We ran GAM on Rb3HCl2 (P-3m1) (remark: without LO-TO splitting) and found that its highest zone-center phonon frequency is 580 cm-1.
We ran rev-vdW-DF2 on 3R-tungsten disulfide (+4.5% shear strain between [1-100] and [11-20]) (remark: doubtful: two programs disagree under rev-vdW-DF2) and found that its lattice thermal conductivity along the c axis at 300 K is 3.036 W/(m K). Experimentally, unstrained WS2 (P63/mmc) has a thermal conductivity of 2.9 W/(m K) (along c, 295 K, frequency-domain thermoreflectance).
When Al<sub>2</sub>NiPtIr<sub>2</sub> (#99) is calculated with PBEsol+DMFT, the largest lasting moment of a d shell in the paramagnet is 0.133 μB, the largest instantaneous moment of a d shell is 0.971 μB and the mass enhancement of the quasiparticles is 1.144.
We ran PBEsol on Hg<sub>3</sub>ZnSSeTe<sub>2</sub> (#8) and found that its transverse speed of sound in a polycrystal is 1.469 km/s and its elastic Debye temperature is 160.4 K.
When Pt<sub>2</sub>TiS<sub>2</sub>Se<sub>4</sub> (#156) (-1.5% biaxial strain in the (0001) plane, other dimensions held) is calculated with HSE06+D3(BJ), the density of states within about 0.2 eV of the Fermi level is 0.144 states/eV per atom, the energy relative to the unstrained cell is 6.383 meV/atom and the mean in-plane stress, positive in tension is -3.665 GPa.
We ran PBEsol+SOC on Si<sub>4</sub>C<sub>3</sub>Ge (#215) (at 16 GPa) and found that its density of states within about 0.2 eV of the Fermi level is 0.133 states/eV per atom.
When In<sub>2</sub>RhSc<sub>3</sub> (#123) is calculated with HISS, the lowest optical phonon at the zone centre (negative if imaginary) is 69.95 cm⁻¹.
We ran PBEsol on W<sub>3</sub>Zr<sub>2</sub>N<sub>5</sub> (#187) (on the lattice of Ti2W3N5) and found that its phonon-limited resistivity at 300 K is 30.1 μΩ cm.